DFT results

Calculations on the (010) monoclinic hafnium oxide surface (P2_1/c) (thickness t = 5.2 Å) with SevenNet-0 (machine-learned potential) yield a surface energy per unit area of 2.3 J/m2. With PBEsol, we obtain for Pt2SSe2Te (Cm) a calculated energy band gap of 0.0 eV. With PBEsol, we obtain for indium substituting for silicon in ordered NiGe0.5Si0.5 (P2_1/m) (1 of 8 replaced) a substitutional energy of 1.3 eV. Calculations on a nanosheet of monoclinic indium monoselenide (C2/m) (1 ML) with LAK yield an E_vac − E_CBM of 3.5 eV. Measurements on InSe (layered, R3m) find an electron affinity of 4.45 eV (few layers). Calculations on the neutral hydrogen self-interstitial in sodium hydroxide (Pbcm) (24-atom cell, μi = μi(pure element)) with PBE (remark: doubtful: it includes the strain energy of another functional's geometry) yield a formation energy of 2.8 eV. Calculations on the (11-20) InAlAsBi surface (R3m) (thickness t = 20.1 Å) with r2SCAN yield an E_vac − E_CBM of 4.3 eV. With PBE+D3(BJ), we obtain for a nanosheet of ZrSnSe4 (C2/m) (1 ML) a density of states N(E) averaged over approximately EF ± 0.2 eV of 0.204 states/eV per atom. Calculations on a neutral Si vacancy (next to 2 Ge and 2 Si) in SiGe (Cm) (30-atom cell, Ge-rich) with PET-MAD-S 1.6 (machine-learned potential) yield a formation energy of 3.4 eV. With MACE-MPA-0 (machine-learned potential), we obtain for Pt4GeSi3 (Pm) a ΔHf of -0.6 eV/atom. Calculations on the (001) monoclinic GaAlO3 surface (thickness t = 16.5 Å) with PBE+D3 yield an ionization potential of 6.8 eV. Calculations on the (11-20) surface of InGaN2 (P3m1) (8.4 Å film) with HSE06@PBE yield an E_vac − E_CBM of 4.4 eV. With PBE, we obtain for the (100) Nb3V surface (Pmma) (thickness t = 9.6 Å) a vacuum work function of 3.8 eV.